DFT results

PBEsol on HSE06 bands + SOC run on ordered Ga0.5Al0.5N (R3m), -1% uniaxial strain parallel to [11-20] (remark: doubtful: the differences between the cells may be largely numerical noise or rounding) finished: electron mobility averaged over all directions at room temperature = 1430 cm2/V·s, longitudinal electron mobility (parallel to stress, 300 K) = 1446 cm2/V·s; vs experiment: Ga0.5Al0.5N (alloy, P63mc): electron mobility = 33.6 cm²/(V s) (film, doped, 1.4e+18 carriers per cm³, 295 K, Hall mobility, van der Pauw Hall effect)
r2SCAN+rVV10+SOC run on ordered Cs2AuSb0.5As0.5 (Amm2) finished: ΔHf = -0.62 eV per atom
vdW-DF3-opt1 run on GeSb2S2Te2 (R3m) finished: lowest optical-branch frequency at the BZ center (negative for an imaginary mode) = 33.91 cm⁻¹
HSEsol run on barium carbonate (R3m), -1% equibiaxial strain in (0001) finished: calculated smallest direct gap = 6.434 eV, strain-induced change in total energy = 1.086 meV/atom, avg. in-plane stress (+ = tension) = -1.108 GPa
MACE-MPA-0 (machine-learned potential) run on Cr3MnAl2 (P4mm), in the Cr3MnGa2 lattice (remark: without LO-TO splitting) finished: highest-frequency Γ mode without LO–TO splitting = 320 cm⁻¹
HSE run on mercury telluride (Pmmn) finished: calculated band gap Eg = 0.48 eV; vs experiment: HgTe (F-43m): band gap = 0 eV (a semimetal, at an unstated temperature)
GGA-PBEsol run on Ti4Mg3 (P6/mmm) (remark: without LO-TO splitting) finished: highest-frequency Γ mode without LO–TO splitting = 479 cm⁻¹
r²SCAN run on ScRhCuSi2 (I-4m2) finished: room-temperature resistivity = 23.6 μΩ·cm
SG4 run on ScZr2ZnN (P4/mmm) (remark: without LO-TO splitting) finished: highest-frequency Γ mode without LO–TO splitting = 604 cm⁻¹
GGA-PBEsol run on B2NP (P-4m2) finished: ΔHf = -0.46 eV per atom
MEAM (force field) run on hcp iridium finished: cell volume per atom = 14.2 Å3/atom; vs experiment: Ir (Fm-3m): volume = 14.15 Å³/atom (diffraction)
GGA-PBEsol run on RhAu2Zn3 (P4/mmm), in the RhNi2Zn3 lattice finished: electronic density of states near the Fermi level (within about 0.2 eV) = 0.288 states/eV per atom, Drude plasma energy ħω_p averaged over directions = 7.203 eV, free-carrier plasma energy in the ab plane = 7.507 eV, free-carrier plasma energy in the c direction = 6.553 eV, directionally averaged resistivity–mean free path product = 9.093 10⁻¹⁶ Ω m², in-plane ρ0 × λ (⊥ c) = 8.669 10⁻¹⁶ Ω m²
DFT-LDA run on molybdenum mononitride (P63/mmc), +0.75% uniaxial strain parallel to [0001] finished: electronic density of states near the Fermi level (within about 0.2 eV) = 0.377 states/eV per atom, strain-induced change in total energy = 1.206 meV/atom, uniaxial stress (tension positive) = 5.576 GPa
PET-MAD-S 1.6 (machine-learned potential) run on CaTiV2O8 (I-4m2), in the CaZrV2O8 lattice finished: lowest optical-branch frequency at the BZ center (negative for an imaginary mode) = -133.6 cm⁻¹
HSE run on K2MgGeSe4 (I-42m), +3.6% biaxial strain in the (110) plane, other dimensions held finished: calculated smallest direct gap = 2.989 eV
r2SCAN+rVV10 run on cupric oxide (P42/mmc) finished: electronic density of states near the Fermi level (within about 0.2 eV) = 0.553 states/eV per atom, average Fermi velocity = 2.975 10⁵ m/s
GGA-PBEsol run on Sr4AsBiO (I4mm) (remark: doubtful) finished: mean clamped-ion dielectric constant = 8.924, average κL at room temperature = 1.672 W/(m K), lattice contribution to the thermal conductivity normal to the c axis at room temperature = 1.803 W/(m K), c-axis lattice thermal conductivity at room temperature = 1.410 W/(m K), mean phonon thermal conductivity κph at room temperature, excluding phonon-isotope scattering = 1.675 W/(m K), n∞ (orientational average) = 2.987
GGA-PBEsol run on Cu2AlBiO6 (R3) finished: ΔHf = -1.18 eV per atom
GGA-PBEsol run on BeCu2SiTe4 (I-4) finished: cell volume per atom = 24.5 Å3/atom
GGA-PBEsol run on ZrNb3C2P2 (P3m1) finished: lowest optical-branch frequency at the BZ center (negative for an imaginary mode) = 125.7 cm⁻¹
HISS run on V7Ge (Pm-3) finished: cell volume per atom = 13.0 Å3/atom
optB88-vdW run on magnesium sesquicarbide (Pnnm) finished: ΔHf = -0.03 eV per atom; vs experiment: formation enthalpy = 79.5 kJ/mol (298 K)
r²SCAN run on ordered Ba0.5Ca0.5Si2 (I-4m2) finished: room-temperature resistivity = 39.1 μΩ·cm
HSE run on BaSrAlNbO6 (F-43m) finished: calculated band gap Eg = 4.46 eV
PET-OMat-S (machine-learned potential) run on CaEr2S3 (P-3m1) finished: cell volume per atom = 21.2 Å3/atom
r²SCAN run on ScNi4Pb (Cmmm), on the lattice of ScNi4Ga finished: electronic density of states near the Fermi level (within about 0.2 eV) = 0.716 states/eV per atom
r²SCAN run on IrO2 (P42/mnm) finished: electronic density of states near the Fermi level (within about 0.2 eV) = 0.478 states/eV per atom, Drude plasma energy ħω_p averaged over directions = 3.894 eV, free-carrier plasma energy in the ab plane = 4.203 eV, free-carrier plasma energy in the c direction = 3.187 eV, directionally averaged resistivity–mean free path product = 12.07 10⁻¹⁶ Ω m², in-plane ρ0 × λ (⊥ c) = 10.79 10⁻¹⁶ Ω m²
MACE-MPA-0 (machine-learned potential) run on In3Tl3AlAs7 (R3m) finished: bulk elastic modulus = 49 GPa
AM05 run on ZnAlNO (Pmc21) finished: cell volume per atom = 11.1 Å3/atom
GGA-PBEsol run on Ge3C (P63mc) finished: bulk elastic modulus = 95 GPa
BEEF-vdW run on Cs2CdSnCl6 (Fm-3m) finished: cell volume per atom = 33.9 Å3/atom
HSE run on Ba2Cu (I4/mmm), in the Ba2Ag lattice (remark: without LO-TO splitting) finished: highest-frequency Γ mode without LO–TO splitting = 86 cm⁻¹